DFT results

- PbO-type ferrous selenide: HSEsol energy of formation -0.53 eV per atom [lab value: formation enthalpy -75.3 kJ/mol (298 K)]
- Cu3Au-type PdAu<sub>3</sub>: DFT (PBEsol) energy of formation -0.07 eV per atom [lab value: PdAu3 (alloy, Fm-3m): formation enthalpy -32 kJ/mol, or -0.082 eV/atom (298 K, direct reaction calorimetry)]
- kesterite CZGS: optB88-vdW energy of formation -0.52 eV per atom
- tetragonal CeC2 (I4/mmm): DFT (LDA) energy of formation -0.09 eV per atom [lab value: formation enthalpy -76.21 kJ/mol (298 K, direct synthesis calorimetry)]
- chalcopyrite copper gallium selenide: DFT (LDA) energy of formation -0.45 eV per atom [lab value: formation enthalpy -316.6 kJ/mol]
- KIn(TeO3)2 (Pnma): revPBE+D3 energy of formation -1.32 eV per atom
- calcite-type GaBO3 (R-3c): BLYP energy of formation -2.14 eV per atom
- argyrodite-type Ag<sub>8</sub>SiS<sub>6</sub> (Pna2<sub>1</sub>, orthorhombic): HSE06+D3 energy of formation -0.28 eV per atom
- corundum-type Mg<sub>4</sub>Ta<sub>2</sub>O<sub>9</sub>: B3LYP energy of formation -3.14 eV per atom
- LiZnN (F-43m): revPBE+D3 energy of formation -0.38 eV per atom [lab value: formation enthalpy -137 kJ/mol, or -0.475 eV/atom (powder, high-temperature oxide melt drop solution calorimetry)]
- NaInTe<sub>2</sub> (I4/mcm, tetragonal): optB86b-vdW energy of formation -0.58 eV per atom
- mullite-type Bi<sub>2</sub>Ga<sub>4</sub>O<sub>9</sub>: r2SCAN0 energy of formation -1.86 eV per atom
- Heusler Co<sub>2</sub>TiGa, r2SCAN-optimized structure: RPA (remark: from ferromagnetic hcp Co and hcp Ti) energy of formation -0.42 eV per atom [lab value: formation enthalpy -217 kJ/mol (give or take 0.027, at 298 K, by direct synthesis calorimetry)]
- cubic Laves phase cerium dialuminide: RPBE energy of formation -0.47 eV per atom [lab value: formation enthalpy -42 kcal/mol, or -0.607 eV/atom (298 K)]
- ZrIrSn (P-62c, hexagonal): LAK energy of formation -0.78 eV per atom
- Pd<sub>2</sub>TiIn (Fm-3m, cubic): r2SCAN0 energy of formation -0.76 eV per atom
- niobium tin carbide MAX phase: RPBE energy of formation -0.41 eV per atom
- NbF5 (C2/m): RPBE (remark: it relaxed far from the starting structure) energy of formation -3.06 eV per atom [lab value: formation enthalpy -1814 kJ/mol (at 298 K, by fluorine combustion calorimetry)]
- Na<sub>2</sub>CdGe<sub>2</sub>S<sub>6</sub> (Cc, monoclinic): vdW-DF2 energy of formation -0.75 eV per atom
- zinc monoarsenide (Pbca, orthorhombic): hybrid DFT (HSE06) energy of formation -0.21 eV per atom
- spinel ZnGa2O4 (Fd-3m): vdW-DF-cx energy of formation -1.88 eV per atom
- seligmannite (PbCuAsS<sub>3</sub>): rev-vdW-DF2 energy of formation -0.35 eV per atom
- sodium indate (R-3m, rhombohedral): r2SCAN+D3 energy of formation -1.93 eV per atom
- cubic perovskite KMnF3 (Pm-3m): DFT (PBE) energy of formation -2.56 eV per atom